DFT results

We ran r2SCAN on a (041)-oriented surface of Pd$_2$NiCa$_2$ (Cmce) (no spin) and found that its surface energy per unit area is 1.07 J/m2.
When InTe$_5$ (P-1) is calculated with r2SCAN, the average volume per atom is 40.8 Å^3/atom.
When AlCo$_2$U$_2$ (P4/mbm) is calculated with r2SCAN, the magnetic moment per atom is 0.62 μB per atom.
When TiMoP$_3$O$_{12}$ (R-3) is calculated with r2SCAN (remark: the magnetic order is undecided), the maximum on-site magnetic moment is 0.53 Bohr magnetons, the J$_s$ is 0.05 T and the energy of the lowest non-ferromagnetic order relative to the ferromagnetic state is 1 meV per magnetic atom.
When In$_2$Ni$_2$La (P4/nmm) is calculated with r2SCAN, the formation energy from the elements is -0.37 eV per atom.
When K$_2$CaC$_2$O$_6$ (R-3m) is calculated with rev-vdW-DF2, the magnetic moment per atom is 0.00 μB per atom.
When HfY$_2$O$_5$ (Pnma) is calculated with r2SCAN, the r2SCAN-calculated ε$_{inf}$ is 4.56.
We ran Boltzmann equation in r2SCAN+U on V$_6$Fe$_4$Mn$_3$O$_{24}$ (P-1) and found that its κ$_C$/(κ$_P$ + κ$_C$) at T = 300 K (r2SCAN+U phonon BTE) is 37.51 % and its mean phonon Γ/ω at 300 K (r2SCAN+U BTE) is 4.45 %.
We ran r2SCAN on Co$_5$NbTi$_4$ (P4/mmm) and found that its mass density is 7.07 g/cm³, its formation energy ΔE$_{cp}$ relative to the most competing phases is 3 meV per atom, its cohesive energy of the solid is 5.23 eV per atom and its N(E$_F$) is 0.60 per eV per atom.
We ran r2SCAN on Ga$_3$Fe$_5$ (I4/mmm) and found that its formation energy from the elements is -0.03 eV per atom.
We ran r2SCAN on Ga$_2$Sc (Cmmm) and found that its formation energy from the elements is -0.57 eV per atom.
When Sc$_5$Se$_6$ (C2/m) is calculated with r2SCAN, the shear modulus G is 48 GPa and the Young's modulus is 118 GPa.
We ran r2SCAN on YInS3 (Pnma) and found that its average volume per atom is 21.1 Å^3/atom.
When a (103)-oriented surface of Pd$_7$MnGe$_2$ (I4/mmm) is calculated with r2SCAN, the work function is 4.58 eV.
We ran r2SCANh on WAs$_{14}$O$_{24}$ (P1) and found that its ε$_s$ is 5.7.
When the (10-14) surface of ZnIn2SnO6 (R3) is calculated with r2SCAN+rVV10, the surface energy per unit area is 1.49 J/m2.
We ran r2SCAN on a (10-1)-oriented surface of Mg$_2$Si$_5$N$_8$ (Cc) (remark: may be polar) and found that its surface energy per unit area is 2.36 J/m2.
When AlAg$_2$BSe$_4$ (I-4) is calculated with r2SCAN+rVV10, the shear modulus G is 11 GPa and the Young's modulus is 33 GPa.
We ran HSE06 on Y$_2$CaO$_4$ (Cmce) and found that its theoretical E$_g$ is 4.47 eV.
We ran ensemble Monte Carlo (on r2SCAN's valleys corrected by HSE06, with an input set by hand) on MgCu$_2$SiSe$_2$S$_2$ (C2) (bands: hse06, direction: fastest, kelvin: 300, field: 100, length: 50, height: 0.62) (remark: with an input chosen by hand) and found that its peak electron drift velocity is 1.63 10⁷ cm/s, its applied field needed to bring electrons to 90% of their highest drift velocity is 36 kV/cm, its electron peak-velocity field is 52 kV/cm, its electron drift velocity reduction from E$_{peak}$ to 2E_peak is 29 %, its electron drift velocity under an applied field of 100 kV/cm is 1.19 10⁷ cm/s and its average electron energy at 100 kV/cm is 0.449 eV.
When Fe$_2$K$_4$O$_5$ (P2$_1$/c) is calculated with HSE06, the theoretical direct band gap is 4.20 eV.
We ran r2SCAN+rVV10 on HgCa$_2$Se$_3$ (Cc) and found that its magnetic moment per atom is 0.00 μB per atom.
We ran evGW0 from r2SCAN on alpha-cristobalite SiO$_2$ (P4$_1$2$_1$2) and found that its smallest direct gap from eigenvalue self-consistent GW0 is 9.99 eV. In the lab, SiO2 (P42/mnm) shows an optical gap of 8.75 eV (single crystal, 290 K, optical absorption threshold).
We ran Boltzmann equation in r2SCAN+U on manganotapiolite (Ta$_2$MnO$_6$) (remark: without scattering by spins) and found that its ratio of maximum to minimum directional lattice thermal conductivity at 300 K from the Boltzmann transport equation with r2SCAN+U is 1.09, its lattice thermal conductivity along the least conductive direction at 300 K (BTE, r2SCAN+U) is 6.20 W m-1 K-1 and its average κ$_{lat}$ (r2SCAN+U, 300 K) is 6.59 W m-1 K-1.
When MgHf5N6 (C2/m) is calculated with r2SCAN, from the optical spectrum, the plasma frequency ω$_p$ of the free electrons is 6.05 eV.
When a (100)-oriented surface of Ag$_2$SrGeSe$_4$ (I222) is calculated with r2SCAN+rVV10, the surface energy per unit area is 0.43 J/m2.
When the (10-11) surface of HP-Bi2O3 (P31c) is calculated with r2SCAN, the surface energy per unit area is 0.42 J/m2.
When Lu$_2$C$_3$N$_6$ (R-3c) is calculated with Boltzmann equation in r2SCAN, the fraction of the phonon thermal conductivity carried by interband tunneling at 300 K (r2SCAN BTE) is 9.12 %, the κ$_{ph}$ anisotropy ratio (max/min, 300 K, r2SCAN-BTE) is 1.71, the κ$_{lat}$ along the lowest-conductivity axis (T = 300 K, BTE, r²SCAN) is 2.75 W m-1 K-1, the mean relative phonon linewidth at 300 K (r2SCAN) is 2.6 % and the average κ$_L$ (r2SCAN, 300 K) is 3.39 W m-1 K-1.
When Gd$_3$NSe$_3$ (Pnma) is calculated with r2SCAN, the average volume per atom is 23.9 Å^3/atom.
When a (010)-oriented surface of GaZnON (Pmc2$_1$) is calculated with r2SCAN, the surface energy per unit area is 0.76 J/m2.
We ran Eliashberg theory (on r2SCAN's linear response, with PBEsol's spin-orbit correction) on Hf$_2$CN (R-3m) and found that its electron–phonon coupling constant times mean square phonon energy (r2SCAN, including any spin–orbit correction) is 1012 meV² and its ω$_{log}$ (r2SCAN, with any SOC correction) is 32.4 meV.
When MnCu$_2$Se$_4$ (Imma) is calculated with r2SCAN, the maximum on-site magnetic moment is 3.31 Bohr magnetons, the J$_s$ is 0.23 T, the abs(P(E$_F$)) is 29 % and the energy of the lowest non-ferromagnetic order relative to the ferromagnetic state is 17 meV per magnetic atom.